Calculated properties

crystal  symmetry  case  theory  remark  result  measured
α-gallium phosphate  -  (0001)-plane biaxial strain: -2%  PBE  -  strain energy 3.058 meV atom⁻¹; mean in-plane stress (negative in compression) -1.483 GPa  -
ordered Sc$_{0.625}$In$_{0.375}$N  Pmm2, No. 25  ε_[010] = +1.6%, uniaxial  PET-OMat-S (machine-learned potential)  -  average volume per atom 12.2 Å³/atom  -
ordered Ge$_{0.25}$Si$_{0.75}$O$_2$  C2/m, No. 12  ε_[001] = +1%, uniaxial  HSE06@PBE  -  calculated lowest direct band-gap energy E$_{dir}$ 6.190 eV  -
MnCoTe2  Pmma  -1% biaxial strain in the (001) plane  SevenNet-l3i5 (machine-learned potential)  -  strain energy 2.222 meV atom⁻¹; mean in-plane stress (negative in compression) -2.076 GPa  -
PZT 50/50  P4mm, No. 99  -  PBEsol  -  a-axis length 3.994 Å; unit-cell edge length c 8.414 Å; ρ$_{calc}$ 8.036 g/cm^3; mean distance to the closest neighbouring atom 2.066 Å; shortest Zr–X distance (X in the first shell) 1.972 Å; d$_{max}$ from Zr to its first coordination shell 2.051 Å  -
zinc-blende indium antimonide  F$\bar{4}$3m, No. 216  -  PBEsol  -  shear modulus (VRH average) 20.06 GPa; VRH Young's modulus 52.12 GPa; elastic stiffness c11 61.08 GPa; elastic stiffness c12 34.41 GPa; elastic stiffness c44 26.37 GPa; Poisson's ratio (Voigt–Reuss–Hill average) 0.299  shear modulus = 23 GPa (isotropic average), Young's modulus = 61.9 GPa (zincblende, isotropic polycrystal average), C11 = 67.2 GPa (zincblende, 298 K), C12 = 35.31 GPa (zinc blende, 300 K), C44 = 31.32 GPa (zincblende, extrapolated to 0 K from 4.2 K, at 10 MHz, ultrasound), Poisson's ratio = 0.27 (sphalerite)
Ga$_2$AlAs$_3$  Cm, No. 8  -  PBEsol  doubtful: it includes the strain energy of another functional's geometry  enthalpy of formation -0.34 eV atom⁻¹  -
ordered Ga$_{0.5}$Al$_{0.5}$N  P3m1, No. 156  uniaxial ε_[0001] = +3%, ε$_⊥$ = 0  GW (G0W0@PBE)  -  calculated band gap E$_g$ 3.90 eV  -
ordered NbS$_{0.5}$Se$_{1.5}$  P$\bar{3}$m1, No. 164  lattice parameters set to Mo$_2$SSe$_3$ values  PBE+D3(BJ)  -  calculated band gap E$_g$ 0.00 eV  -
CrNiTe$_2$  P$\bar{3}$m1, No. 164  -  SevenNet-0 (machine-learned potential)  -  average volume per atom 20.3 Å³/atom  -
zinc silicon nitride  P$\bar{6}$m2, No. 187  -  PBE  -  lowest optical phonon frequency at Γ (imaginary shown as negative) -477.3 cm-1  -
TaW$_2$N$_3$  Amm2, No. 38  (100)-plane biaxial strain: -1.5%  PBEsol  -  average volume per atom 10.1 Å³/atom  -
La$_2$FeScO$_6$  P4/mmm, No. 123  at 20 GPa  r²SCAN  -  magnetic moment per atom 0.24 μB/atom  -
Zr$_2$Al$_3$C$_4$  P6$_3$/mmc, No. 194  -  LAK  -  density of states within about 0.4 eV of the Fermi energy 0.102 states/eV per atom  -
GaAlPSb  Pmm2, No. 25  -  PBEsol  -  average volume per atom 24.3 Å³/atom  -
Mg2ZnO3  P-3m1  +1.6% uniaxial strain along [0001], other dimensions held  r²SCAN  -  calculated band gap E$_g$ 3.74 eV  -
L12 PtAu$_3$  -  -  PBEsol  -  average volume per atom 16.7 Å³/atom  -
MgZn$_3$S$_3$Se  R3m, No. 160  ε_[1$\bar{1}$00] = +0.5%, uniaxial  mBJ  -  reciprocal of the direction-averaged inverse hole effective mass 0.564 m_e  -
iron(II) sulfide  P4/nmm, No. 129  -  rev-vdW-DF2  -  ρ$_{calc}$ 4.600 g/cm^3; mean distance to the closest neighbouring atom 2.165 Å; a-axis length 3.571 Å; unit-cell edge length c 4.976 Å; mean S-site bond distance (CN = 4) 2.165 Å  density = 4.3 g/cm³ (mackinawite, natural mineral, minor Ni, calculated from X-ray cell), a = 3.68 Å (mackinawite)
alpha-germanium selenide  Pnma, No. 62  (100)-plane biaxial strain: +2%  rVV10  -  average volume per atom 25.8 Å³/atom  unstrained GeSe (Pnma): volume = 22.57 Å³/atom (diffraction)
YSc$_2$GaN$_4$  R3m, No. 160  -  PBE  without LO-TO splitting  highest-frequency Γ mode without LO–TO splitting 615 cm-1  -
HfTi$_2$NiSi$_4$  Pm, No. 6  -  PET-OMat-S (machine-learned potential)  -  lowest optical phonon frequency at Γ (imaginary shown as negative) 101.9 cm-1  -
CeOTe  F$\bar{4}$3m, No. 216  -  r²SCAN+D3(BJ)  -  lowest optical phonon frequency at Γ (imaginary shown as negative) -115.9 cm-1  -
InAlB2As4  R3m  -  PET-MAD-S 1.6 (machine-learned potential)  -  enthalpy of formation 0.00 eV atom⁻¹  -